Simulation summary

fluorite-type cobalt disilicide
functional: PBE
lattice parameter a: 5.360 angstrom
calculated density: 4.965 g/cm³
mean nearest-neighbor separation: 2.321 angstrom
minimum first-shell coordination distance d_min of Co: 2.321 angstrom
maximum first-shell Co–neighbour separation r_max: 2.321 angstrom
experimental value: a = 5.365 Å, density = 4.95 g/cm³ (cubic)

ordered CoGe0.5Si0.5 (No. 4)
functional: PBEsol
lattice parameter a: 4.485 angstrom
lattice parameter b: 4.486 angstrom
unit-cell edge length c: 4.496 angstrom
calculated density: 8.026 g/cm³
mean nearest-neighbor separation: 2.327 angstrom
β (conventional cell): 90.54 deg

Ba2HfO4 (No. 139), under uniaxial strain of -2% in the [001] direction
functional: PBEsol
lattice parameter a: 4.164 angstrom
unit-cell edge length c: 13.17 angstrom
calculated density: 7.520 g/cm³
mean nearest-neighbor separation: 2.221 angstrom
minimum first-shell coordination distance d_min of O: 2.071 angstrom
maximum first-shell O–neighbour separation r_max: 2.082 angstrom

bismuth dioxide (No. 136), under uniaxial strain of +3.6% in the [001] direction
functional: r2SCAN
lattice parameter a: 5.039 angstrom
unit-cell edge length c: 3.667 angstrom
calculated density: 8.595 g/cm³
mean nearest-neighbor separation: 2.214 angstrom
minimum first-shell coordination distance d_min of Bi: 2.214 angstrom
maximum first-shell Bi–neighbour separation r_max: 2.276 angstrom

K2HF (No. 123)
functional: PBEsol
lattice parameter a: 3.834 angstrom
unit-cell edge length c: 5.408 angstrom
calculated density: 2.052 g/cm³
mean nearest-neighbor separation: 2.704 angstrom
minimum first-shell coordination distance d_min of H: 2.704 angstrom
maximum first-shell H–neighbour separation r_max: 2.711 angstrom

Si3P4 (P63/m), at 1 GPa
functional: PBE
lattice parameter a: 9.740 angstrom
unit-cell edge length c: 3.663 angstrom
calculated density: 2.297 g/cm³
mean nearest-neighbor separation: 2.246 angstrom
minimum first-shell coordination distance d_min of Si: 2.243 angstrom
maximum first-shell Si–neighbour separation r_max: 2.254 angstrom

ordered Ga0.5Al0.5N (No. 8)
functional: PBEsol
lattice parameter a: 11.55 angstrom
lattice parameter b: 3.147 angstrom
unit-cell edge length c: 7.457 angstrom
calculated density: 4.745 g/cm³
mean nearest-neighbor separation: 1.905 angstrom
β (conventional cell): 105.0 deg

Li2ZrMoO6 (No. 148)
functional: LDA
lattice parameter a: 5.057 angstrom
unit-cell edge length c: 14.18 angstrom
calculated density: 4.714 g/cm³
mean nearest-neighbor separation: 1.929 angstrom

Cu3Mg2CdSb4 (No. 111)
functional: PBEsol
lattice parameter a: 6.012 angstrom
unit-cell edge length c: 6.653 angstrom
calculated density: 5.792 g/cm³
mean nearest-neighbor separation: 2.674 angstrom
minimum first-shell coordination distance d_min of Sb: 2.576 angstrom
maximum first-shell Sb–neighbour separation r_max: 2.901 angstrom

LiSbO2 (P3m1), at 1 GPa
functional: PBE+D3(BJ)
lattice parameter a: 3.823 angstrom
calculated density: 4.589 g/cm³
mean nearest-neighbor separation: 2.098 angstrom
minimum first-shell coordination distance d_min of Sb: 1.981 angstrom
maximum first-shell Sb–neighbour separation r_max: 1.981 angstrom
(V − V0)/V0: -1.791 %

LiFe2IO6 (No. 162)
functional: PBE+U
lattice parameter a: 5.072 angstrom
unit-cell edge length c: 4.979 angstrom

AlB5N6 (No. 187)
functional: PBE+D3(BJ)
lattice parameter a: 2.643 angstrom
unit-cell edge length c: 20.21 angstrom
calculated density: 2.242 g/cm³
mean nearest-neighbor separation: 1.526 angstrom

ZrMoN2 (No. 166)
functional: r2SCAN
lattice parameter a: 3.198 angstrom
unit-cell edge length c: 14.98 angstrom
calculated density: 8.081 g/cm³
mean nearest-neighbor separation: 2.228 angstrom

antifluorite sodium oxide
functional: PBEsol
lattice parameter a: 5.529 angstrom
calculated density: 2.436 g/cm³
mean nearest-neighbor separation: 2.394 angstrom
minimum first-shell coordination distance d_min of O: 2.394 angstrom
maximum first-shell O–neighbour separation r_max: 2.394 angstrom
experimental value: a = 5.55 Å (fluorite, X-ray diffraction), density = 2.39 g/cm³ (fluorite, X-ray)

BiSbSe3 (No. 8), external pressure of 1.5 GPa
functional: PBE+D3(BJ)
lattice parameter a: 14.46 angstrom
lattice parameter b: 3.973 angstrom
unit-cell edge length c: 8.930 angstrom
calculated density: 7.365 g/cm³
mean nearest-neighbor separation: 2.723 angstrom
minimum first-shell coordination distance d_min of Se: 2.655 angstrom

Cr2Fe2C (P4/mmm), -1% uniaxial strain along [001]
functional: PBE
remark: doubtful
lattice parameter a: 3.686 angstrom
unit-cell edge length c: 3.797 angstrom
calculated density: 7.329 g/cm³
mean nearest-neighbor separation: 2.007 angstrom
minimum first-shell coordination distance d_min of Cr: 1.898 angstrom
maximum first-shell Cr–neighbour separation r_max: 2.646 angstrom